1. H-type La2Si2O7 [P-1], interstitial La: r²SCAN with HSE06 band edges (remark: further charges may be stable) transition level above valence band (+3/+2) 4.58 eV, transition level below conduction band (+3/+2) 2.26 eV, transition level above valence band (+2/+1) 4.71 eV, transition level below conduction band (+2/+1) 2.13 eV
2. terbium thiophosphate (TbPS4) [I4_1/acd, No. 142], (213) surface, S (out of PS) termination above 2 S (out of Tb2S2), S, 2 S, 2 Tb (out of Tb2S2), P (out of PS) and P3S3: r2SCAN surface energy 0.3 J/m²
3. ZrPtAl [P-62m, No. 189], (0001) surface, Pt2Al3 termination above Zr3Pt and, on the other side, Zr3Pt termination above Pt2Al3: r2SCAN mean surface energy 2.08 J/m², mean tensile surface stress averaged over directions 1.5 N/m
4. tantalum(V) nitride (Ta3N5) [Cmcm, No. 63]: r2SCAN volume 13 Å³ per atom [experiment: volume = 12.82 Å³/atom (diffraction)]
5. Sr2RhPdGa4 [Amm2, No. 38], (100) surface, Ga termination above SrRh and, on the other side, Ga termination above SrPd: r2SCAN mean surface energy 0.93 J/m², mean tensile surface stress averaged over directions 0.1 N/m
6. pyrochlore bismuth platinate, (100) surface, a half-occupied layer of Bi2Pt2 termination above O, from the bulk band edges: r2SCAN ionization potential 4.5 eV
7. MgZnSe2 [P-4m2], (001) surface, ending in half a plane of Zn over Se, from the bulk band edges: r²SCAN+rVV10 ionization potential 6.2 eV
8. α-terbium sesquisulfide, S self-interstitial (S_i): r²SCAN with HSE06 band edges (remark: further charges may be stable) zero phonon line (electron capture at charge +1) 0.71 eV, relaxation energy (electron capture at charge +1) 0.68 eV, mean phonon energy (electron capture at charge +1) 23 meV, lower bound on the Huang Rhys factor (electron capture at charge +1) 29.2, classical barrier to nonradiative capture (electron capture at charge +1) 0.00 eV